Ti2AuCu in P4mm, (110) surface, 4.5 Å film / PET-OMAD-S (machine-learned potential) / surface energy 1.73 J/m2
CdHgZnS3 in P3m1, neutral v_Hg (site 2 of 2), 36-site supercell / BLYP (remark: doubtful: the moment doesn't fit the electron count, so bands are partly filled on this k-mesh) / calculated widest gap near the Fermi level 0.511 eV / calculated gap between filled and empty levels 0.000 eV
Cd3Hg2S3Se2(11-20) slab in R3m, 6.4 Å thick layer / DFT (r2SCAN) / mean distance to the nearest neighbour 2.522 Å / distance between the film's outermost nuclei 4.780 Å / shortest distance between two atoms 2.469 Å
Ga2Al2As3P in Pm / DFT (PBEsol) / energy of mixing from GaAlAs2 and GaAlP2 in the Pmc21 structure 5.539 meV/atom
Sn4Ge3 in C2/m / DFT (PBEsol) / shortest distance between two atoms 2.801 Å
cubic Ag2O in Pn-3m / DFT (r2SCAN) / volume 17.9 Å³/atom [measured: volume = 17.98 Å³/atom (diffraction)]
CoCuGa3 in P3m1, Ir_Co, 1/6 substitution / DFT (PBE) / lattice constant a 4.150 Å / lattice constant c 4.980 Å / mean distance from the doped site to its 11 nearest neighbours 2.643 Å / change in volume per atom 1.827 %
MnP-type NiGe(010) slab, 3.5 Å thick layer / DFT (PBEsol) / mean distance to the nearest neighbour 2.356 Å / distance between the film's outermost nuclei 2.644 Å / shortest distance between two atoms 2.356 Å
NaAgLi2S2 in P-4m2 / PBE+D3(BJ) / energy of mixing from NaLiS and AgLiS in the F-43m structure 6.087 meV/atom
W2CrMoO12 in Pmm2 / PET-MAD-S 1.6 (machine-learned potential) / highest zone-centre vibration of the computed cell 1038 cm⁻¹
TiCl4 in P2/c / PBE+D3(BJ) / mean distance from Ti to its 6 nearest neighbours 2.374 Å
Cu(311) slab, 9.7 Å thick layer / PW91 / surface energy 1.91 J/m2 [measured: Cu (Fm-3m): mean surface energy = 1.65 J/m²]
In2Ga2AlP5(11-20) slab in R3m, 6.0 Å thick layer / DFT (PBE) / electron affinity 4.76 eV
YScInN3 in P3m1, Ti substituting for Y, 1 in 4 / DFT (PBE) / calculated widest gap near the Fermi level 1.035 eV / calculated gap between filled and empty levels 0.000 eV
bulk Janus 3R-MoSSe / PBE+D3(BJ) / volume 18.3 Å³/atom
Sm-type Li / DFT (PBE) / density of states within about 0.4 eV of the Fermi level 0.454 states/eV per atom
MgZnO2(11-20) slab in R3m, 4.9 Å thick layer / MACE-MPA-0 (machine-learned potential) / surface energy 1.18 J/m2
CoAl2O4 in Fd-3m / DFT (PBEsol) / lattice constant a 8.084 Å [measured: a = 8.105 Å (spinel)]
ferroselite (FeSe2) / DFT (r2SCAN) (remark: doubtful) / calculated smallest direct gap 1.336 eV
Pb2MoWO8 in I-4 / DFT (r2SCAN) / electron effective mass 1.15 m_e
Pt2Cu3(10-11) slab in R-3m, 4.6 Å thick layer / DFT (PBEsol) / density of states within about 0.2 eV of the Fermi level 0.896 states/eV per atom
BiSbTe2 in P3m1, As substituting for Sb (site 1 of 3), 1 in 9 / PBE+D3(BJ) / lattice constant a 4.279 Å / lattice constant c 24.67 Å / mean distance from the doped site to its 3 nearest neighbours 2.816 Å / change in volume per atom -0.817 %
Fe5Co2Pd3 in P4/mmm / DFT (PBE) / calculated band gap 0.00 eV
In4Se3S in C2/m / HSE06@PBE / calculated band gap 1.18 eV
2H-SiC(10-10) slab, H-capped slab of thickness 8.0 Å / hybrid DFT (HSE06) / calculated band gap 3.98 eV [measured: bulk SiC (2H, P63mc): band gap = 3.2 eV]
CoRu in P4/mmm / AM05 / density of states within about 0.4 eV of the Fermi level 1.524 states/eV per atom / spin polarisation near the Fermi level 2.48 % / largest spin moment on one atom 0.464 μB
ZrTaMo(010) slab in Cmmm, 13.9 Å thick layer / DFT (PBE) / work function 4.21 eV
Al4In2Te3Se3, ultrathin sheet / HSE06@PBE (remark: doubtful) / electron affinity 3.42 eV
Pb3S2Se(100) slab in C2/m, 6.4 Å thick layer / PW91 / ionization potential 4.45 eV
ZrNi2 in Fd-3m, Na_Zr, 1/8 substitution / DFT (PBE) / substitution energy 1.31 eV
MoSi2, (001) thin film, around 8 Å in thickness / rev-vdW-DF2 / work function 4.64 eV
BAlSbAs in P1, neutral As_Sb (next to 2 Al and 2 B), 48-site supercell / PBE0 / calculated widest gap near the Fermi level 1.338 eV / calculated gap between filled and empty levels 1.338 eV